Calculated properties

GaN (wurtzite), Sc content 16.7% of cation sites ((0001) film at +1% biaxial strain, one quasi-random Ga40Sc8N48 cell) was studied in r²SCAN (remark: not checked against measurements), where its lattice parameter a equals 3.274 Å and its cell length c equals 5.169 Å.
Within r²SCAN, In-Lu co-doped wurtzite AlN with 4.17% In and 4.17% Lu on the cation sites (stress-free, one quasi-random Al44In2Lu2N48 cell) (remark: not checked against measurements) is found to have a lattice parameter a of 3.151 Å and a cell length c of 5.031 Å.
Within GGA-PBEsol, layered hexagonal (held flat) GaN with Zn on 8.33% of the cation sites and Si on 8.33% of the cation sites (stress-free, one quasi-random Ga40Zn4Si4N48 cell) (remark: not checked against measurements) is found to have a lattice parameter a of 3.297 Å and a cell length c of 4.668 Å.
Within LDA, Y-substituted GaN in the layered hexagonal phase, kept flat, with Y at 33.3% cation-site occupancy (clamped to the wurtzite phase's (0001) plane at -1% biaxial strain, one quasi-random Ga32Y16N48 cell) (remark: not checked against measurements) is found to have a lattice parameter a of 3.333 Å and a cell length c of 5.244 Å.
Within GGA-PBEsol, Zn-Zr codoped zincblende AlN with 4.17% and 4.17% of the cations replaced, respectively (stress-free, one quasi-random Al44Zn2Zr2N48 cell) (remark: not checked against measurements) is found to have a lattice parameter a of 4.410 Å.
Within LDA, Lu-substituted GaN in the layered hexagonal phase, kept flat, with Lu at 16.7% cation-site occupancy (clamped to the wurtzite phase's (0001) plane at +3% biaxial strain, one quasi-random Ga40Lu8N48 cell) (remark: not checked against measurements) is found to have a lattice parameter a of 3.335 Å and a cell length c of 4.723 Å.
Within LDA, rocksalt-structured AlN with substitutional La at a cation fraction of 8.33% (stress-free, one quasi-random Al44La4N48 cell) (remark: not checked against measurements) is found to have a lattice parameter a of 4.179 Å.
ZrO2:Dy (Pca2₁, 12.5% cation-site substitution, 3.12% of O sites vacant for charge balance) (stress-free, one quasi-random Zr28Dy4O62 cell) was studied in r²SCAN (remark: not checked against measurements; a more distorted form of the stress-free polar phase is lower), where its lattice parameter a equals 5.302 Å, its cell parameter b equals 5.115 Å and its cell length c equals 5.169 Å.
Gd-substituted AlN in the zinc blende structure, with a Gd cation site fraction of 25% (stress-free, one quasi-random Al36Gd12N48 cell) was studied in r2SCAN+rVV10 (remark: not checked against measurements), where its lattice parameter a equals 4.596 Å.
Within r²SCAN, Zn-V codoped zincblende AlN with 16.7% and 8.33% of the cations replaced, respectively (stress-free, one quasi-random Al36Zn8V4N48 cell) (remark: not checked against measurements) is found to have a lattice parameter a of 4.416 Å.
Within LDA, anatase TiO2 with 2 Ga for Ti and 2 Sb for Ti in 8 formula units (lowest arrangement found, stress-free, space group P2, the ideal anatase cell's axes a ≤ b) (remark: not checked against measurements) is found to have a lattice parameter a of 3.790 Å, a unit-cell edge length b of 3.790 Å, a unit-cell dimension c of 9.654 Å, a V/Z of 34.67 Å3 and a maximum deviation from 90° of the angles between lattice vectors of 0.4 deg.
Within r²SCAN, TaB2 (space group P6/mmm) is found to have a lattice parameter a of 3.094 Å and a cell length c of 3.309 Å. Experimentally, it has a = 3.097, c = 3.225 Å (C32, 66.3 at% B).
Within LDA, perovskite LaAlO3 ((001) film at -3% biaxial strain, space group I4/mcm, pseudocubic axes a ≤ b) (remark: not checked against measurements) is found to have a lattice parameter a of 3.636 Å, a unit-cell edge length b of 3.636 Å, a unit-cell dimension c of 3.852 Å, a V/Z of 50.93 Å3 and a ⟨B–X–B⟩ angle (B = octahedral cation, X = bridging anion) of 169.9 deg.
Within r2SCAN+rVV10, a (001) superlattice of perovskite SrTiO3 and CaHfO3 (1 and 1 cation planes in turn, stress-free, space group Pc, pseudocubic axes a ≤ b) (remark: not checked against measurements) is found to have a lattice parameter a of 3.959 Å, a unit-cell edge length b of 3.959 Å, a unit-cell dimension c of 3.938 Å, a V/Z of 61.73 Å3, a ⟨B–X–B⟩ angle (B = octahedral cation, X = bridging anion) of 155.7 deg and a maximum deviation from 90° of the angles between lattice vectors of 0.5 deg.
a rutile (100) TiO2/ZrO2 SL (3 and 3 cation planes in turn, stress-free, space group P2, the ideal rutile cell's axes) was studied in GGA-PBEsol (remark: not checked against measurements), where its lattice parameter a equals 4.724 Å, its unit-cell edge length b equals 4.701 Å, its unit-cell dimension c equals 3.146 Å, its V/Z equals 34.93 Å3 and its maximum deviation from 90° of the angles between lattice vectors equals 0.5 deg.
Within r2SCAN+rVV10, rutile-structured TiO2 with 1 lanthanum substituted for titanium and 1 interstitially incorporated hydrogen per 16 formula units (lowest arrangement found, stress-free, space group P1, the ideal rutile cell's axes a ≤ b) (remark: not checked against measurements; the rutile cell is partly reconstructed; the rutile cell can't hold a distortion that may lower it) is found to have a lattice parameter a of 4.597 Å, a unit-cell edge length b of 4.674 Å, a unit-cell dimension c of 3.016 Å, a V/Z of 32.39 Å3 and a maximum deviation from 90° of the angles between lattice vectors of 1.1 deg.
(La, Ta) co-doped rutile TiO2 with 1 La and 1 Ta on Ti sites in 16 formula units (lowest arrangement found, stress-free, space group P1, the ideal rutile cell's axes a ≤ b) was studied in r2SCAN+rVV10 (remark: not checked against measurements; the rutile cell is partly reconstructed; the rutile cell can't hold a distortion that may lower it), where its lattice parameter a equals 4.634 Å, its unit-cell edge length b equals 4.647 Å, its unit-cell dimension c equals 3.023 Å, its V/Z equals 32.54 Å3 and its maximum deviation from 90° of the angles between lattice vectors equals 1.2 deg.
Within r2SCAN+rVV10, Hf0.5Zr0.5O2:Ga (Pca2₁, 6.25% cation-site substitution, 1.56% of O sites vacant for charge balance) (stress-free, one quasi-random Hf15Zr15Ga2O63 cell) (remark: not checked against measurements) is found to have a lattice parameter a of 5.243 Å, a cell parameter b of 5.027 Å and a cell length c of 5.060 Å.
Within LDA, Hf0.5Zr0.5O2:Bi (Pca2₁, 12.5% cation-site substitution, 3.12% of O sites vacant for charge balance) (stress-free, one quasi-random Hf14Zr14Bi4O62 cell) (remark: not checked against measurements) is found to have a lattice parameter a of 5.265 Å, a cell parameter b of 5.051 Å and a cell length c of 5.070 Å.
the Ruddlesden–Popper (RP) compound Ba3Zr2O7 (stress-free, space group I4/mmm, the ideal Ruddlesden-Popper cell's axes a ≤ b) was studied in r2SCAN+rVV10 (remark: functionals give different space groups), where its lattice parameter a equals 4.191 Å, its unit-cell edge length b equals 4.191 Å, its unit-cell dimension c equals 21.789 Å and its V/Z equals 191.40 Å3.
Within r²SCAN, Ti2ReB2 (space group P4/mbm) is found to have a lattice parameter a of 5.926 Å and a cell length c of 3.167 Å. As measured, it has a = 5.898, c = 3.189 Å (diffraction).
Within GGA-PBEsol, polar orthorhombic (Pca21) Hf0.5Zr0.5O2 with Y on 12.5% of the cation sites and compensating vacancies on 3.12% of the O sites ((111) film at -2% biaxial strain, one quasi-random Hf14Zr14Y4O62 cell) (remark: not checked against measurements) is found to have a lattice parameter a of 5.198 Å, a cell parameter b of 5.048 Å and a cell length c of 5.105 Å.
Within GGA-PBEsol, ZrO2:Mg (Pca2₁, 3.12% cation-site substitution, 1.56% of O sites vacant for charge balance) ((001) film at -3% biaxial strain, one quasi-random Zr31MgO63 cell) (remark: not checked against measurements) is found to have a lattice parameter a of 5.090 Å, a cell parameter b of 4.897 Å and a cell length c of 5.190 Å.
the Ruddlesden–Popper (RP) compound Sr5Ti4O13 (stress-free, space group Ccc2, the ideal Ruddlesden-Popper cell's axes a ≤ b) was studied in GGA-PBEsol, where its lattice parameter a equals 3.886 Å, its unit-cell edge length b equals 3.886 Å, its unit-cell dimension c equals 35.825 Å and its V/Z equals 270.47 Å3.